Simulation summary

Formula & Space group & System & Method & Remark & Electron affinity [eV] & experiment \\
\hline
ilmenite-type LiAsO3 & R-3 & (11-20) surface, 9.6 Å film & LDA & - & 4.8 & - \\
MgHf2O5 & Cmcm & (001) surface, 15.5 Å film & rSCAN & - & 1.5 & - \\
θ-Al2O3 & C2/m & (100) surface, 17.2 Å film & HSE06@PBE & - & 2.1 & Al2O3 (phase not stated): electron affinity = 1 eV \\
RbAu intermetallic & #221 & (110) face, film 8.9 angstroms in thickness & TPSS & - & 2.6 & - \\
CdZnTe2 (cadmium zinc telluride) & #156 & (11-20) face, film 4.4 angstroms in thickness & PBE+D4 & - & 3.2 & - \\
In4Te2SeS & #8 & atomically thin sheet, 2-layer & PBEsol+D3 & doubtful & 4.2 & - \\
SnGe (tin germanide) & #186 & (10-10) face, H-capped slab of thickness 7.4 Å & LDA & - & 3.8 & - \\
ScAlO3 (scandium aluminum oxide) & #161 & (11-20) face, film 7.7 angstroms in thickness & GGA-PBE & - & 2.9 & - \\
A-type Gd2O3 & - & (0001) face, film 17.5 angstroms in thickness & HSE06 & - & 1.7 & Gd2O3 (Ia-3): electron affinity = 2.5 eV \\
InCu3O2 & R-3m & (0001) surface, 9.8 Å film & WC & - & 4.6 & - \\
Sb4Se3Te3 & #6 & atomically thin sheet, 2-layer & PBE+D3(BJ) & doubtful & 4.8 & - \\
Hf3S3Te2Se & #157 & atomically thin sheet, 2-layer & r²SCAN & - & 4.8 & - \\
ferroelectric LiNbO3 & - & (11-20) face, film 5.2 angstroms in thickness & LDA & - & 3.1 & LiNbO3 (R3c): electron affinity = 1.5 eV \\
MgZn4S5 (magnesium zinc sulfide) & #82 & (100) face, film 12.8 angstroms in thickness & GGA-PBE & - & 4.3 & - \\
Bi2Sb2Se3Te3 & #8 & atomically thin sheet, 1L & LDA & doubtful & 4.9 & - \\
MgZn4O5 & I4/mmm & (110) surface, 6.4 Å film & r²SCAN & - & 3.4 & Zn0.8Mg0.2O (P63mc): electron affinity = 3.7 eV (film, UPS and UV-vis Tauc gap) \\
Sn3S2Se4 & - & Bi substitutional on Sn (next to 3 S and 3 Se) in a sheet, 1 out of 9 & HSE06 & - & 6.2 & - \\
ferroelectric NaNO2 & - & (100) face, film 7.1 angstroms in thickness & GGA-PBEsol & - & 3.1 & - \\
beta-GaTe & - & atomically thin sheet, 3-layer & PBE+D3(BJ) & - & 4.2 & - \\
wurtzite MgTe & - & (11-20) face, film 9.1 angstroms in thickness & LDA & - & 3.6 & - \\
karrooite (MgTi2O5) & - & (001) face, film 15.0 angstroms in thickness & GGA-PBEsol & - & 3.9 & - \\
YSc2InN4 (yttrium scandium indium nitride) & #119 & (100) face, film 11.6 angstroms in thickness & HSEsol & - & 2.3 & - \\
Al4In2TeSe3S2 & - & atomically thin sheet & GGA-PBE & doubtful & 3.8 & - \\
zinc blende GaSb & - & (110) face, film 8.6 angstroms in thickness & GGA-PBE & - & 3.8 & electron affinity = 4.06 eV (single crystal, (110) face, photoelectric threshold minus gap) \\